Simulation summary

[HSE06+D3(BJ)] Sc2CCl2 (#166): theoretical E_gap = 1.65 eV
[r²SCAN] NiPt3Co4 (#21): density of electronic states g(E) within roughly 0.2 eV on either side of the Fermi level = 0.724 states/eV per atom, DOS spin polarization near EF = -60.23 %, highest spin moment of any atom = 2.112 Bohr magnetons
[GW (G₀W₀@r2SCAN)] Cd3HgBe2Te6 (#156): theoretical smallest direct gap = 1.372 eV
[r²SCAN] Hg6S2TeSe3 (#1): mean Te–neighbor distance (4 nearest neighbors) = 2.819 Å
[DD-r2SCANH] HfZrO4 (Pc): theoretical smallest direct gap = 6.247 eV
[PBEsol] Ca2Pd3Zn (#166): volume per atom = 18.2 Å³/atom
[r²SCAN] KScS2 (#166) (remark: without LO-TO splitting): highest optical phonon frequency at Γ = 336 1/cm
[r2SCAN+rVV10] Zr3SSeTe4 (#156), biaxially strained by +2% in the (0001) plane: lattice parameter a = 3.976 Å, unit-cell parameter c = 19.42 Å, crystallographic density Dx = 5.589 g/cc, mean NN distance = 2.797 Å, shortest center-to-vertex distance in the S coordination polyhedron = 2.593 Å, longest S bond length in the first coordination shell = 2.593 Å
[r2SCAN-L] Mo2CrS2Se4 (P3m1) (remark: not the ground state; doubtful: it includes the strain energy of another functional's geometry): enthalpy of formation = -0.67 eV per atom
[HSE06] SrBrI (#129) (remark: doubtful: it includes the strain energy of another functional's geometry): enthalpy of formation = -2.14 eV per atom
[HSE06] In2GaAlSbAs2P (#8): me* = 0.07 m0
[GFN1-xTB (tight binding)] zincblende CuBr: volume per atom = 24.5 Å³/atom [expt.: volume 23.09 Å³/atom (diffraction)]
[MACE-MPA-0 (machine-learned potential)] MgPt2Ni (Cmmm), +6.75% shear strain between [010] and [100]: softest optical mode frequency at q = 0 (negative if unstable) = 57.76 1/cm
[r2SCAN+SOC] SrLaFe2O6 (#225) (remark: doubtful: the cell and its end members may not have kept one structure): SrFeO3–LaFeO3 mixing energy (Pm-3m endmembers as reference) = -45.36 meV atom⁻¹
[PBEsol] AuCuIn2O4 (#187): G_VRH = 35.61 GPa, polycrystalline Young's modulus (Hill) = 98.24 GPa, second-order elastic constant C11 = 176.4 GPa, second-order elastic constant C12 = 80.00 GPa, second-order elastic constant C13 = 111.5 GPa, second-order elastic constant C33 = 339.5 GPa
[r²SCAN] Sc3InN4 (Pm-3m), at 5 GPa: theoretical smallest direct gap = 1.099 eV
[r²SCAN] Nb4Pd (Fmmm): density of electronic states g(E) within roughly 0.2 eV on either side of the Fermi level = 1.007 states/eV per atom
[PBEsol] Ba4N2HBr (#166), biaxially strained by +1.5% in the (0001) plane, cell otherwise fixed: energy relative to the unstrained structure = 3.347 meV atom⁻¹, ⟨σ∥⟩ (tension positive) = 1.361 GPa
[PET-MAD-S 1.6 (machine-learned potential)] Ti3WPd2 (#65): volume per atom = 15.6 Å³/atom
[TM] TaNiCo4 (#216): enthalpy of formation = -0.07 eV per atom
[r2SCAN+SOC] Na3VS3Se (#160): volume per atom = 40.3 Å³/atom
[HSE06] alpha-Ta, biaxially strained by -1.5% in the (111) plane, cell otherwise fixed: theoretical E_gap = 0.00 eV [expt.: unstrained Ta (Im-3m): band gap 0 eV (a metal, no gap)]
[PBEsol] La2O3 (Pbcn): volume per atom = 16.8 Å³/atom [expt.: La2O3 (Ia-3): volume 18.62 Å³/atom (diffraction)]
[PBEsol] Cu3In (#139), fixed Cu3Al cell (remark: without LO-TO splitting): highest optical phonon frequency at Γ = 278 1/cm